With r2SCAN meta-GGA, we obtain for Ba₂In₂O₅ [Ima2] a volume of 17.0 Å³ per atom. In the lab, Ba2In2O5 (Ima2) shows a volume of 16.97 Å³/atom (diffraction).

With r²SCAN+U, we obtain for Mn(OH)F [Pmn2₁] a volume of 10.2 Å³ per atom.

With r2SCAN meta-GGA, we obtain for TiNbS2 [P21/m] a volume of 15.8 Å³ per atom.

Calculations on Rb₃Fe₂Br₂Cl₇ [C2/m] with r²SCAN+U+rVV10 yield a volume of 26.8 Å³ per atom.

Calculations on Cs₉Ni₈O₁₇ [P1] with r²SCAN+U yield a volume of 22.1 Å³ per atom.

With r²SCAN+rVV10, we obtain for NaPt₂Se₃ [R3̄m] a volume of 22.5 Å³ per atom.

With r2SCAN meta-GGA, we obtain for Na4CuO4 [P-1] a volume of 13.4 Å³ per atom.

With r2SCAN meta-GGA, we obtain for Li₂CaSnS₄ [I4̄2m] a volume of 21.6 Å³ per atom.

Calculations on Cu4Zn3 [R-3m] with r2SCAN meta-GGA yield a volume of 12.3 Å³ per atom.

Calculations on K₃CoF₆ [C2/m] with r²SCAN+U yield a volume of 16.6 Å³ per atom.

With r2SCAN meta-GGA, we obtain for Th₂HfO₆ [P3̄m1] a volume of 13.4 Å³ per atom.

With r2SCAN meta-GGA, we obtain for ordered Cs₀.₅Li₁.₅Te [C2/m] a volume of 30.6 Å³ per atom.